Formula, Space group, Method, Result, observed
Lu2O2S, "P-3m1, trigonal", HSE06, calculated smallest valence-to-conduction band separation at the same k-point 4.20 eV; volumetric mass density 8.87 g cm⁻³, "band gap = 4.48 eV (powder, diffuse reflectance), density = 9.02 g/cm³ (hexagonal)"
hexagonal LaPO4, -, HSE06, calculated smallest valence-to-conduction band separation at the same k-point 7.04 eV, LaPO4 (P21/c): band gap = 8.7 eV
NaInTe2, "I-42d, tetragonal", PBE, calculated smallest valence-to-conduction band separation at the same k-point 1.25 eV, -
CsBaTe2, "C2/m, monoclinic", HSEsol, calculated smallest valence-to-conduction band separation at the same k-point 1.76 eV; volumetric mass density 4.50 g cm⁻³; decomposition energy (negative if stable) 101 meV atom⁻¹, -
Li4SrBi2, "R-3m, rhombohedral", HSE06, calculated smallest valence-to-conduction band separation at the same k-point 1.31 eV, -
MgCd2WO6, "R3, rhombohedral", r2SCANh, calculated smallest valence-to-conduction band separation at the same k-point 3.95 eV; volumetric mass density 7.63 g cm⁻³; decomposition energy (negative if stable) 21 meV atom⁻¹, -
BaSeS2, "P-421m, tetragonal", HSE06, calculated smallest valence-to-conduction band separation at the same k-point 2.26 eV, -
CuCoF6, "R-3, rhombohedral", HSE06, calculated smallest valence-to-conduction band separation at the same k-point 2.71 eV, -
Ba2FeWO6, "P-6m2, hexagonal", r2SCAN+U, calculated smallest valence-to-conduction band separation at the same k-point 0.84 eV, -
monoclinic NaMnO2, -, r2SCANh, calculated smallest valence-to-conduction band separation at the same k-point 3.17 eV; volumetric mass density 4.29 g cm⁻³, "NaMnO2 (β, Pmmn): density = 4.2 g/cm³"
Li2AgLuCl6, "C2/m, monoclinic", HSE06, calculated smallest valence-to-conduction band separation at the same k-point 5.06 eV, -
PtO(OH), Pmn21, HSE06, calculated smallest valence-to-conduction band separation at the same k-point 1.98 eV; volumetric mass density 9.88 g cm⁻³; decomposition energy (negative if stable) 185 meV atom⁻¹, -
CsCeCuSe3, Cmcm, HSE06, calculated smallest valence-to-conduction band separation at the same k-point 1.74 eV, -
AgInBr2, Cmcm, HSEsol, calculated smallest valence-to-conduction band separation at the same k-point 2.48 eV; volumetric mass density 5.17 g cm⁻³; decomposition energy (negative if stable) 136 meV atom⁻¹, -
Ca2Au2O5, "P42/m, tetragonal", PBE, calculated smallest valence-to-conduction band separation at the same k-point 0.37 eV, -
Ba2WO5, "I4mm, tetragonal", r²SCAN, calculated smallest valence-to-conduction band separation at the same k-point 4.20 eV, "Ba2WO5 (Pnma): band gap = 3.9 eV (powder, UV-vis diffuse reflectance)"
Ca2Cu3O4Cl2, "I4/mmm, tetragonal", r²SCAN, calculated smallest valence-to-conduction band separation at the same k-point 1.38 eV, -
rock-salt KBr, -, HSE06, calculated smallest valence-to-conduction band separation at the same k-point 5.68 eV, band gap = 7.4 eV
Pb2PdF6, "Cmce, orthorhombic", HSE06, calculated smallest valence-to-conduction band separation at the same k-point 3.57 eV, -
RbScF4, Cmcm, r2SCAN+rVV10, calculated smallest valence-to-conduction band separation at the same k-point 6.80 eV, -
Sr2CaTeO6, "P21/c, monoclinic", HSE06, calculated smallest valence-to-conduction band separation at the same k-point 5.48 eV, -
LiIO4, I41/a, r²SCAN, calculated smallest valence-to-conduction band separation at the same k-point 2.53 eV, -
Ac3BiSe3, R3c, HSE06, calculated smallest valence-to-conduction band separation at the same k-point 1.13 eV, -
Gd2O2Se, "I4/mmm, tetragonal", r²SCAN, calculated smallest valence-to-conduction band separation at the same k-point 2.70 eV, Gd2O2Se (P-3m1): band gap = 3.6 eV (powder)
Co2(PO4)(OH), "Pnnm, orthorhombic", r2SCAN+U, calculated smallest valence-to-conduction band separation at the same k-point 3.16 eV, -
Li5AsSe4, "P21/m, monoclinic", HSE06, calculated smallest valence-to-conduction band separation at the same k-point 0.74 eV, -
Sr3MnCrN4, C2, r2SCAN+rVV10, calculated smallest valence-to-conduction band separation at the same k-point 0.54 eV, -
TlZnCl3, "Cmcm, orthorhombic", HSE06, calculated smallest valence-to-conduction band separation at the same k-point 4.59 eV, -
CrReO6, P1, r²SCAN, calculated smallest valence-to-conduction band separation at the same k-point 1.01 eV, -
CaMn4O8, "Cm, monoclinic", r²SCAN, calculated smallest valence-to-conduction band separation at the same k-point 1.33 eV, -
ThVO4F, "Pnma, orthorhombic", r²SCAN, calculated smallest valence-to-conduction band separation at the same k-point 3.91 eV, -
Zr5Sn2S12, P-3m1, PBE, calculated smallest valence-to-conduction band separation at the same k-point 1.35 eV, -